First-principles data

Calculations on trigonal In4GeTe7 (space group P-3m1) with rev-vdW-DF2 yield a density of states within about 0.4 eV of the Fermi level of 0.389 states/eV per atom.
With DFT (PBE), we obtain for TaNb2C3 (space group Immm) (-1.2% biaxial strain in the (100) plane) a lattice constant a of 3.194 Å, a lattice constant b of 4.427 Å, a lattice constant c of 9.396 Å, a density of 10.07 g/cm³, a mean distance to the nearest neighbour of 2.214 Å and a shortest distance from Nb to its first shell of neighbours of 2.214 Å.
With GW (G0W0@PBE), we obtain for LaAlS3 (space group I-4m2) a calculated band gap of 1.57 eV.
With GW (G0W0@PBEsol), we obtain for O3-NaCoO2 (space group R-3m) a calculated smallest direct gap of 1.618 eV.
With DFT (PBEsol), we obtain for triclinic Ga3In2AsN4 (space group P1) (uniaxial strain ∥ [001]: +0.8%) (remark: doubtful: the gap is so narrow that the bands may be inverted) a mean electron mass of 0.03 m_e.
With DFT (PBE), we obtain for monoclinic GeSi2O6 (space group C2) (-2% (001) biaxial strain) a lattice constant a of 8.631 Å, a lattice constant b of 4.905 Å, a lattice constant c of 5.617 Å, a density of 3.139 g/cm³, a mean distance to the nearest neighbour of 1.644 Å and a shortest distance from Ge to its first shell of neighbours of 1.751 Å.
Calculations on Zr2W3Ti3Si8 (space group Pmm2) (+1.5% uniaxial strain along [001]) with DFT (PBE) yield a density of states within about 0.4 eV of the Fermi level of 0.586 states/eV per atom.
Calculations on cubic NaLi2As (space group Fm-3m) with SCAN yield a volume of 16.2 Å³/atom.
With DFT (PBEsol), we obtain for rhombohedral ScBiO3 (space group R-3c) a volume of 12.9 Å³/atom. Experimentally, ScBiO3 (C2) has a volume of 13.73 Å³/atom (diffraction).
Calculations on orthorhombic Pt3SrO6 (space group Cmmm) with MACE-MPA-0 (machine-learned potential) yield a shear modulus (Hill average) of 59.37 GPa and a Young's modulus (Hill average) of 159.1 GPa.
Calculations on hcp Tl (P = 3 GPa) with DFT-LDA yield a density of states within about 0.2 eV of the Fermi level of 0.418 states/eV per atom, a mean Fermi velocity of 11.48 10⁵ m/s, a Drude plasma energy (mean over directions) of 7.929 eV, a Drude plasma energy (in the basal plane) of 7.386 eV, a Drude plasma energy (along c) of 8.918 eV and a resistivity times mean free path, ρλ (mean over directions) of 10.48 10⁻¹⁶ Ω m².
Calculations on tetragonal AlGa2PAs2 (space group I-4m2) (-1.2% (100) biaxial strain) with GFN1-xTB (tight binding) yield an energy relative to the unstrained cell of 2.538 meV/atom and a mean in-plane stress, positive in tension of -1.519 GPa.
With TPSS, we obtain for BeZn2 (space group Amm2) (remark: doubtful: it includes the strain energy of another functional's geometry) an energy of formation of 0.15 eV/atom.
With DFT (PBEsol), we obtain for Na2GeWSe6 (space group R3) a calculated band gap of 0.00 eV.
Calculations on orthorhombic Ag2PtH2 (space group Immm) (uniaxial strain ∥ [010]: -0.75%) with DFT (PBEsol) yield a volume of 11.4 Å³/atom.
Calculations on rhombohedral ordered Sn0.125Ge0.625Si0.25 (space group R3m) (P = 1.5 GPa) with GFN1-xTB (tight binding) yield a density of states within about 0.2 eV of the Fermi level of 0.059 states/eV per atom.